Calculated properties

Crystal; Symmetry; Case; Method; Remark; Result; experiment
Ga5Al3TeSe7; P3m1; -; rVV10; -; compression modulus 31 GPa; -
Al1 Ga5 N6; Pmm2; neutral fluorine at an interstitial site (Fᵢ), supercell size: 48 atoms, reference: pure elements; r²SCAN+D4; -; formation energy 1.0 eV; -
indium(III) telluride; P3̄m1; -; r²SCAN+D3(BJ); -; atomic volume 32 A^3/atom; In2Te3 (F-43m): volume 35.18 Å³/atom (diffraction)
C1 S1 Se1 Y4; Imma; -; PET-OMAD-S (machine-learned potential); -; atomic volume 23 A^3/atom; -
Co2 Ga3 La3; C2/m; (010) surface plane, d_slab = 4.4 Å; hybrid DFT (HSE06); -; calculated band-gap energy 0.0 eV; -
α-lithium oxide; -; substitutional mercury impurity at the lithium site (HgLi), substitution level 1/32; LDA (VWN); -; "net spin magnetisation per cell 1 μB; max. atomic spin moment m_s 0.196 μB"; -
V8Ru; I4/mmm; (110) surface, 12.6 Å film; DFT (PBEsol); -; work function φ 4.9 eV; -
Ga7 Pt4 Sr3; P1̄; neutral platinum vacancy defect (VPt) (5-fold site), calculated in a cell of 28 atoms; r²SCAN+SOC; -; density of electronic states g(E) within roughly 0.4 eV on either side of the Fermi level 0.409 states/eV per atom; -
Cu3 Ga2 Sc1; P6₃/mmc; (101̄0) surface plane, d_slab = 10.7 Å; HISS; doubtful; work function φ 4.6 eV; -
TaPt5; C2/m; -; r²SCAN+SOC; -; density of electronic states g(E) within roughly 0.2 eV on either side of the Fermi level 0.581 states/eV per atom; -
TaNb2N3; Imm2; -; HSE12s; -; density of electronic states g(E) within roughly 0.4 eV on either side of the Fermi level 0.038 states/eV per atom; -
Cr3 Na1 O8; C2/m; substitutional phosphorus impurity at the oxygen site (PO) (site 3 of 3), substitution level 1/24; r²SCAN+rVV10; -; substitution energy E_sub 5.3 eV; -
Al1 As3 Ga1 In1; C2; substitutional antimony impurity at the arsenic site (SbAs) (next to 1 Al, 1 Ga and 2 In), substitution level 1/18; DFT (r2SCAN); -; substitution energy E_sub 0.7 eV; -
akimotoite (MgSiO3); R-3; W substituting for Si, 1 in 8; DFT (PBEsol); -; net spin magnetisation per cell 2 μB; -
Be2HgZnSe4; Cm; (010) surface, 5.8 Å film; hybrid DFT (HSE06); -; ionization energy 6.3 eV; -
stannite Cu2CdSnS4; I-42m; Lu substituting for Sn, 1 in 4; DFT (r2SCAN); -; calculated energy of the lowest unoccupied state relative to the highest occupied state 0.000 eV; -